boron nitride (BN) (space group P6_3/mmc) by DD-RSH-CAM → calculated minimum direct energy gap less the fundamental gap with the dielectric-dependent range-separated hybrid DD-RSH-CAM 0.55 eV
Y2PtGe3 (space group P6/mmm) by r2SCAN+rVV10 → E_form -0.97 eV atom⁻¹
YRh3B2 (space group P6/mmm) by r2SCAN → net spin moment 0.00 μB/atom
ZrGeSi (space group Fdd2), no spin by r2SCAN → calculated electronic band gap 0.00 eV
strontium iodide (SrI2) (space group I4/m) by r2SCAN+rVV10 → crystal density 3.42 g/cm3, decomposition energy (negative if stable) 53 meV per atom, atomization energy per atom 3.51 eV atom⁻¹; vs observed: SrI2 (Pbca): density 4.55 g/cm³, cohesive energy 225.5 kcal/mol, or 3.26 eV per atom (experimental atomization energy per formula unit)
Ge2RuI6 (space group C2/m) by r2SCAN+rVV10 → atomic volume 33.5 Å^3/atom
ThTc2 (space group P63/mmc), (0001) surface, another cut by r2SCAN → specific surface energy 1.84 J/m²
alpha-calcium pentafluoroaluminate by HSE06 → atomic volume 13.2 Å^3/atom; vs observed: volume 13.09 Å³/atom (diffraction)
Mg3B2N4 (space group I213) by r2SCAN → E_form -1.01 eV atom⁻¹
copper chromium disulfide (CuCrS2) (space group R3m) by PBE → E_form -0.53 eV atom⁻¹
ScNbO4 (space group Pnc2) by r2SCAN+U → net spin moment 0.00 μB/atom
PtBrCl (space group P-1) by HSE06+D3 → calculated smallest direct gap 2.45 eV, crystal density 7.00 g/cm3, decomposition energy (negative if stable) 27 meV per atom
SiH4 (space group I-42m) by r2SCAN+D4 → crystal lattice energy 17.5 kJ/mol
Th2CH3 (space group P-3m1) by r2SCAN → crystal density 10.15 g/cm3, atomization energy per atom 5.02 eV atom⁻¹, Fermi-level density of states 0.281 per eV per atom
Rb2MnSb4O12 (space group C2/m) by r2SCAN (remark: the magnetic order is undecided) → largest atom-resolved magnetic moment 4.19 μB, saturation magnetization 0.00 T, lowest energy among non-FM spin configurations, referenced to FM 0.0 meV per magnetic atom
SrCrCl4 (space group I4/mcm), u: 4.3, double counting: following, kelvin: 600 by PBEsol+DMFT at 600 K with U = 4.3 eV, paramagnetic → DMFT gap in the paramagnetic phase 2.1 eV, maximum single-axis long-lived local moment of the paramagnetic phase from DMFT 4.0 μB, max. local √⟨m_z²⟩ (DMFT) 4.03 μB
Cs2CuAuO2 (space group Imm2) by HSE06+D3 → atomic volume 24.4 Å^3/atom
KTiF5 (space group Imma) by r2SCAN → crystal density 2.79 g/cm3, atomization energy per atom 4.99 eV atom⁻¹
BaHgTe2 (space group Pnma) by r2SCAN+rVV10 → bulk elastic modulus 28 GPa
Lu2MgSe4 (space group Imma) by r2SCAN+rVV10 → atomic volume 24.5 Å^3/atom
Ba2Ca(BO3)2 (space group C2/m) by r2SCAN → E_form -3.10 eV atom⁻¹
trirutile LiNiFeF6 (space group P4_2nm) by r2SCAN → crystal density 4.03 g/cm3, decomposition energy (negative if stable) -13 meV per atom, atomization energy per atom 4.43 eV atom⁻¹
chromium(III) fluoride (CrF3) (space group Im-3) by r2SCAN+U → crystal density 2.64 g/cm3, decomposition energy (negative if stable) 47 meV per atom; vs observed: CrF3 (R-3c): density 3.78 g/cm³ (specific gravity, anhydrous)
AcAlCl6 (space group Cc) by r2SCAN+rVV10 → net spin moment 0.00 μB/atom
Li2BaSrN2 (space group P-4m2) by r2SCAN → net spin moment 0.00 μB/atom
P2NBr7 (space group C2/m) by r2SCAN+rVV10 → calculated electronic band gap 1.74 eV
Ra2CaMoO6 (space group Fm-3m) by PBEsol, harmonic → PBEsol frequency of the lowest zone-center optical mode (imaginary given as negative) 61 cm-1, highest zone-centre vibrational frequency in PBEsol neglecting LO–TO splitting 779 cm-1, minimum phonon wavenumber over wave vectors that double the unit cell (DFT-PBEsol, negative when imaginary) 59 cm-1, most negative imaginary-mode wavenumber calculated with the PBEsol functional (0 if none) 0 cm-1, highest phonon frequency calculated with PBEsol 779 cm-1, mean vibrational frequency calculated with the PBEsol functional 282 cm-1
AgCuO2 (space group C2/m) by HSE06 → calculated electronic band gap 0.89 eV
Cu2PdBr4 (space group C2/m) by r2SCAN+rVV10 → net spin moment 0.00 μB/atom
Mn2Rh4AlGe (space group P4/nmm) by r2SCAN → net spin moment 1.15 μB/atom
Ti2Nb2C3S (space group P6_3/mmc) by r2SCAN → E_form -1.04 eV atom⁻¹
Ca2O (space group R-3m) by r2SCAN → net spin moment 0.00 μB/atom